{"compound": "TlErZnS3", "space_group": "R3m", "method": "DFT-HSE06", "remark": "4f levels left out", "calculated smallest direct band-gap energy Eg,dir [eV]": 2.76, "bandgap calculated with spin–orbit coupling (SOC) [eV]": 1.97}
{"compound": "Mo2 Nb2 O11 (010) surface", "space_group": "Pmn2_1", "method": "DFT-r2SCAN", "ionization energy [eV]": 8.16}
{"compound": "RhPO4", "space_group": "C2/m", "method": "DFT-r2SCAN", "magnetic moment per atom [Bohr magnetons per atom]": 0.00}
{"compound": "LiCoGe2", "space_group": "Fm-3m", "method": "DFT-r2SCAN", "D_calc [g/cm^3]": 6.93, "energy relative to competing phases [meV atom⁻¹]": 165, "cohesive energy (E_coh) [eV atom⁻¹]": 3.55, "D(EF) [per eV per atom]": 0.37}
{"compound": "Ac2 H4 K1 N4 Na1", "space_group": "Cm", "method": "DFT-r2SCAN", "V/N [Å³ per atom]": 14.7}
{"compound": "Co8 Mn4 Nb1 Sb8 Ta3", "space_group": "C2", "method": "DFT-r2SCAN", "largest atom-resolved magnetic moment [μB]": 3.98, "energy of the lowest non-ferromagnetic order relative to the ferromagnetic state [meV per magnetic atom]": 28}
{"compound": "Bi20Se3", "space_group": "P-3m1", "method": "r²SCAN+D4", "ΔHf [eV atom⁻¹]": -0.08}
{"compound": "Sc2OSe2", "space_group": "C2/m", "method": "DFT-r2SCAN", "G-modulus [GPa]": 37, "modulus of elasticity in tension [GPa]": 95}
{"compound": "Pd3Au7", "space_group": "C2/m", "method": "DFT-r2SCAN", "G-modulus [GPa]": 32, "modulus of elasticity in tension [GPa]": 91}
{"compound": "AgCuInGaSe4", "space_group": "I-4", "method": "r²SCAN+rVV10", "V/N [Å³ per atom]": 24.3}
{"compound": "TlSbO3", "space_group": "R-3", "method": "vdW-DF3-opt2", "D_calc [g/cm^3]": 6.96, "energy relative to competing phases [meV atom⁻¹]": -84}
{"compound": "Cl10 Hf1 W3", "space_group": "R-3", "method": "DFT-HSE06", "calculated E_gap [eV]": 4.24}
{"compound": "LiWN2", "space_group": "P63/mmc", "method": "DFT-r2SCAN", "bulk modulus [GPa]": 180}
{"compound": "ordered Sn0.125Ge0.875", "space_group": "P-43m", "observed": "Sn0.125Ge0.875 (alloy, Fd-3m): band gap 0.46 eV (film, 295 K, photoluminescence peak)", "method": "DFT-HSE06", "calculated E_gap [eV]": 0.12}
{"compound": "B3 In1 Sc2", "space_group": "P-3m1", "method": "DFT-r2SCAN", "D_calc [g/cm^3]": 4.95, "energy relative to competing phases [meV atom⁻¹]": 76, "cohesive energy (E_coh) [eV atom⁻¹]": 5.56, "D(EF) [per eV per atom]": 0.50}
{"compound": "Mo1 N2 Sc1", "space_group": "Pnma", "system": "no spin", "method": "DFT-r2SCAN", "V/N [Å³ per atom]": 10.7}